In the lab, BeO (wurtzite, P63mc) at ambient pressure shows a band gap of 10.6 eV.
Task: estimate the HSE06@PBE result for wurtzite BeO (P6_3mc, hexagonal) (at 3 GPa).
Answer: calculated minimum vertical band gap 9.660 eV

Q: What does DFT (LDA) give for Al5TaTiW (P4/mmm, tetragonal) (remark: doubtful: it includes the strain energy of another functional's geometry)?
A: The ΔE_f is -0.22 eV per atom.

Task: estimate the DFT-PBEsol result for Heusler PbPd2Y.
Answer: ΔE_f -0.71 eV per atom

In experiments on Si (Fd-3m), the volume is 20.02 Å³/atom (300 K, diffraction).
Q: What does WC give for lonsdaleite Si?
A: The atomic volume is 20.4 A^3/atom.